TaAuPtPd (space group I-4m2)
functional: DFT-PBEsol
mean atomic volume: 15.6 Å³ per atom

YCd5 (space group F-43m)
functional: optPBE-vdW
mean atomic volume: 24.3 Å³ per atom

GaB2NP2 (space group P3m1)
functional: PBEsol+D4+SOC
mean atomic volume: 11.5 Å³ per atom

AgAu5S2F4 (space group C2/m)
functional: DFT-PBEsol
mean atomic volume: 16.8 Å³ per atom

Cd2BeSSe2 (space group P3m1)
functional: DFT-HSE06
mean atomic volume: 23.7 Å³ per atom

RhCu2Al (space group P4/mmm)
functional: vdW-DF
mean atomic volume: 13.6 Å³ per atom

half-Heusler LiInGe
functional: r2SCAN+D3(BJ)
mean atomic volume: 20.6 Å³ per atom

FrRb2Ag3Bi2 (space group R-3m)
functional: PET-MAD-S 1.6 (machine-learned potential)
mean atomic volume: 37.1 Å³ per atom

KInW2O8 (potassium indium tungstate) (space group P-3m1)
functional: DFT-r2SCAN
mean atomic volume: 17.8 Å³ per atom
experiment: KInW2O8 (P-3c1): volume = 17.56 Å³/atom (diffraction)

NaBGeO4 (space group I-4)
functional: DFT-PBEsol
mean atomic volume: 11.5 Å³ per atom

Ga6N2P3As (space group P3m1)
functional: HISS
mean atomic volume: 17.2 Å³ per atom

KGaH (space group R-3m)
functional: OFR2
mean atomic volume: 20.7 Å³ per atom

SrTe2O6 (space group R3)
functional: DFT (LDA)
mean atomic volume: 14.2 Å³ per atom

Ta3Al5 (space group Cmmm)
functional: DFT-PBEsol
mean atomic volume: 16.1 Å³ per atom

SrPtBi2 (space group Cmmm)
functional: DFT-HSE06
mean atomic volume: 29.6 Å³ per atom

antiperovskite Sr3SnO (space group Pm-3m), +2.4% biaxial strain in the (001) plane
functional: N12
mean atomic volume: 27.5 Å³ per atom